{"compound": "zinc-blende MgSe", "space_group": "F-43m", "method": "PBEsol+D3(BJ)", "mean atomic volume [Å3/atom]": 25.4}
{"compound": "Ni₂FeSe₄", "space_group": "C2/m", "system": "uud state", "method": "r²SCAN", "remark": "doubtful", "mean atomic volume [Å3/atom]": 17.6}
{"compound": "C₁₄H₁₈Au₂Cl₄N₂", "space_group": "C2/m", "method": "rVV10", "mean atomic volume [Å3/atom]": 11.1, "expt.": "volume = 11.88 Å³/atom (298 K, diffraction)"}
{"compound": "TiHf2TaSi4", "space_group": "Pmmm", "system": "+1.5% uniaxial strain along [100]", "method": "GGA-PBEsol", "mean atomic volume [Å3/atom]": 15.9}